Computed values

trigonal Hf3SSe4Te (No. 156), uniaxial strain ∥ [11-20]: -1% by r2SCAN+D3(BJ) (remark: without LO-TO splitting) -> highest optical phonon frequency at Γ 301 cm^-1
Sr2AuAg (P4/mmm) by HISS (remark: without LO-TO splitting) -> highest optical phonon frequency at Γ 120 cm^-1
Mg6ZnAl (Pm-3) by PET-OMAD-S (machine-learned potential) (remark: without LO-TO splitting) -> highest optical phonon frequency at Γ 385 cm^-1
Ag3Al5 (P-6m2) by PET-OMat-S (machine-learned potential) (remark: without LO-TO splitting) -> highest optical phonon frequency at Γ 309 cm^-1
orthorhombic NiV2 (No. 69), (010) biaxial strain, ε_∥ = +2%, ε_⊥ = 0 by HSE (remark: without LO-TO splitting) -> highest optical phonon frequency at Γ 288 cm^-1
orthorhombic SnCs2BrCl3I2 (No. 42), +2% biaxial strain parallel to (100) by r²SCAN (remark: without LO-TO splitting) -> highest optical phonon frequency at Γ 275 cm^-1
orthorhombic GaPt3Ba2 (No. 25) by HISS (remark: without LO-TO splitting) -> highest optical phonon frequency at Γ 223 cm^-1
L12 Pd3Ti, +1.5% biaxial strain parallel to (111) by GGA-PBEsol (remark: without LO-TO splitting) -> highest optical phonon frequency at Γ 217 cm^-1
tetragonal LiRh2Zr (No. 123), +3.6% shear deformation between [110] and [001] by SOGGA11 (remark: without LO-TO splitting) -> highest optical phonon frequency at Γ 530 cm^-1
delafossite CuInO2 (R-3m), +0.75% uniaxial strain along [11-20] by GGA-PBEsol (remark: without LO-TO splitting) -> highest optical phonon frequency at Γ 655 cm^-1; vs experiment: unstrained CuInO2 (3-layer polytype, R-3m): highest zone-centre phonon = 678 cm⁻¹ (powder, Raman)
PbCuAgGeS3Se (P1) by GGA-PBEsol (remark: without LO-TO splitting) -> highest optical phonon frequency at Γ 377 cm^-1
Mg2CdZnO4 (P-4m2) by GGA-PBEsol (remark: without LO-TO splitting) -> highest optical phonon frequency at Γ 604 cm^-1